crystal, symmetry, case, expt., functional, result
Th2Ru6C5, P4/mbm, -, volume = 13.37 Å³/atom (diffraction), DFT (r2SCAN), volume 13 Å³ per atom
Ca10V6O25, #147, spin polarisation off, -, DFT (r2SCAN), volume 14 Å³ per atom
Y2Pa2CH3, #156, -, -, DFT (r2SCAN), largest atomic magnetic moment 0.22 Bohr magnetons; spontaneous magnetization 0.07 T; magnitude of the spin polarisation of the Fermi-level density of states 6 %; energetic preference for ferromagnetism over the lowest-lying alternative ordering 6.4 meV per magnetic atom
CaLaNi2N2, #115, -, -, DFT (r2SCAN), density ρ 5.77 g/cm3; cohesive energy (E_coh) 5.02 eV/atom; electronic density of states at the Fermi level N(E_F) 0.207 per eV per atom
SrIn2P2, #194, -, -, DFT (r2SCAN), net magnetic moment μ 0.0 μB per atom
WSi, P213, -, -, DFT-PBEsol, ρ(300 K) 65 uOhm cm
calcium imide (CaNH), #160, -, -, "PBEsol, harmonic", "minimum PBEsol ω_opt at Γ (< 0 if imaginary) 208 cm^-1; ω_max(Γ) (PBEsol, no NAC) 3204 cm^-1; minimum phonon wavenumber over wave vectors that double the unit cell (DFT-PBEsol, negative when imaginary) 106 cm^-1; most negative phonon frequency (PBEsol, 0 if no imaginary modes) 0 cm^-1; ω_max (PBEsol phonons) 3219 cm^-1; ⟨ω_ph⟩ from PBEsol 711 cm^-1"
Li2HgOBr2, #36, -, -, "r2SCAN, of the electrons alone, at long wavelengths", Δn 0.174; n 1.874
KPbHS2, Cm, -, -, r2SCAN+rVV10, theoretical minimum direct energy gap 2.48 eV
CaCdGe2O6, #146, carriers: electrons, -, a thermal average over PBEsol's bands (fitted to HSE06's), conduction-band conductivity mass m*_σ based on HSE06 band energies 0.310 m_e
La2PdSb2, P-4m2, -, -, r2SCAN+rVV10, net magnetic moment μ 0.0 μB per atom
ordered BaAlGe0.5Si0.5, #187, -, -, DFT (r2SCAN), net magnetic moment μ 0.0 μB per atom
TiRuTe, #216, start: r²SCAN, -, GW (G₀W₀@r2SCAN), theoretical bandgap 1.2 eV
Ca2RhH6, #123, -, -, DFT (r2SCAN), volume 10 Å³ per atom
SrNpN3, #221, -, -, DFT (r2SCAN), net magnetic moment μ 0.0 μB per atom
Pb3O2(OH)Cl, Pmc21, -, -, "r2SCAN, static, by perturbation theory", largest zero-frequency second-harmonic coefficient d for co-polarized fields 4.66 pm/V; powder-averaged static SHG coefficient 1.92 pm/V
KLaO2, Fd-3m, -, -, "PBEsol, quasi-harmonic to first order", direction-averaged linear CTE at 300 K from PBEsol 13.7 10⁻⁶/K; average linear thermal expansion coefficient from 300 to 1000 K calculated with PBEsol 14.5 10⁻⁶/K; average Grüneisen parameter at 300 K (PBEsol) 1.54; thermal pressure coefficient αK_T at 300 K (PBEsol) 3.17 MPa/K
TmNi4In, #216, -, volume = 14.25 Å³/atom (diffraction), "r2SCAN, at 300 K with vibrations", r2SCAN volume at 300 K including vibrational effects 14.05 Å³ per atom
lithium zinc vanadate (LiZnVO4), #46, -, -, DFT (r2SCAN), volume 10 Å³ per atom
Ni6GaTe2, #107, -, -, DFT (r2SCAN), theoretical bandgap 0.0 eV
Li2MgHfS4, #82, -, -, hybrid DFT (HSE06), theoretical bandgap 4.5 eV
ThPtCd, P-62m, -, -, "r2SCAN, from the Fermi surface", ⟨ħω_p⟩ 3.94 eV
ScHf2N, #194, -, -, DFT (r2SCAN), theoretical bandgap 0.0 eV
AcPdH3, Pm-3m, -, -, anisotropic Eliashberg theory in PBEsol, anisotropic Eliashberg T_c 0.5 K